GFN1-xTB (tight binding) gives ZrTi5N6 in C2/m (ε_[100] = +1.2%, uniaxial) an energy relative to the unstrained cell of 1.371 meV/atom and a uniaxial stress, positive in tension of 3.499 GPa. DFT (PBEsol) predicts that In2AlSb2As in P3m1 (+2.4% equibiaxial strain in (0001), other strain components zero) has a mean distance to the nearest neighbour of 2.671 Å, a shortest distance from Sb to its first shell of neighbours of 2.739 Å and a longest distance from Sb to its first shell of neighbours of 2.837 Å. DFT (PBEsol) gives GeNbCSn in Pmm2 a formation energy of 0.53 eV/atom. HSE03 gives Ag2BiO3 in Pc (+3.38% shear, axes [100] and [010]) a calculated band gap of 1.45 eV. Experimentally, unstrained Ag2BiO3 (orthorhombic Pnn2) has a band gap of 1.25 eV (ceramic, spectroscopic ellipsometry). PET-OMat-S (machine-learned potential) gives ordered Al0.5Ga0.5N in P4/mmm a volume of 9.1 Å³/atom. DFT (PBE) gives Sb3N5 in Imm2 a volume of 14.2 Å³/atom. r2SCAN meta-GGA predicts that a nanosheet of WS2 (keeping the WSe2 lattice) has an ionization potential of 5.61 eV. rSCAN predicts that Hf3Si3N8 in R-3m (remark: doubtful: it includes the strain energy of another functional's geometry) has a formation energy of -1.27 eV/atom. DFT (PBEsol) gives Al6P3As2Sb in C2 a shortest distance from P to its first shell of neighbours of 2.387 Å and a longest distance from P to its first shell of neighbours of 2.415 Å. PW91 gives Bi2ScAlO6 in P4/mmm a volume of 12.2 Å³/atom. DFT (PBE) predicts that MgSe in P6_3mc has a calculated smallest direct gap of 2.544 eV. As measured, MgSe (zinc blende, F-43m) has a band gap of 4.05 eV (300 K). DFT-LDA predicts that TiRu2Al in Fm-3m (on the lattice of TiNi2Al) has a density of states within about 0.2 eV of the Fermi level of 0.768 states/eV per atom and a mean Fermi velocity of 3.807 10⁵ m/s. EAM (force field) gives Co2Pt3Ni in C2/m a volume of 12.8 Å³/atom. DFT (PBE) gives Cr2HfAlN4 in P2/m a density of states within about 0.2 eV of the Fermi level of 0.173 states/eV per atom, a spin polarisation near the Fermi level of -81.47 % and a largest spin moment on one atom of 2.470 μB. DFT-LDA predicts that ordered Sc0.125Ga0.5Al0.375N in Pm has an electron effective mass of 0.25 m_e. DFT (PBEsol) gives Ba3ZrTi2O9 in Pmm2 (ε_[001] = +2%, uniaxial) (remark: doubtful) a hole mass (harmonic mean over directions) of 1.337 m_e. AM05 predicts that rock-salt HfN in Fm-3m has a bulk modulus of 291 GPa. As measured, HfN (Fm-3m) has a bulk modulus of 306 GPa (rock salt, from single-crystal elastic constants). r2SCAN meta-GGA gives AgCu5Al6 in Pmmm a density of states within about 0.4 eV of the Fermi level of 0.253 states/eV per atom. DFT (PBEsol) gives CoNiCu in P3m1 a magnetic moment of 0.75 μB/atom. GLLB-SC gives InAl2N3 in Cmc2_1 a hole mass (harmonic mean over directions) of 0.639 m_e. WC predicts that Al3PAsSb in Imm2 has a hole mass (harmonic mean over directions) of 0.236 m_e. rSCAN predicts that Hf2VC3 in P2/m has a density of states within about 0.4 eV of the Fermi level of 0.320 states/eV per atom. DFT-LDA gives cubic perovskite BaZrO3 a static dielectric constant of 55.1. When BaZrO3 (Pm-3m) is measured, the static permittivity is 43 (perovskite, 298 K). DFT (PBE) gives Ga7As6Sb in R3m (remark: doubtful: it includes the strain energy of another functional's geometry) a formation energy of -0.29 eV/atom.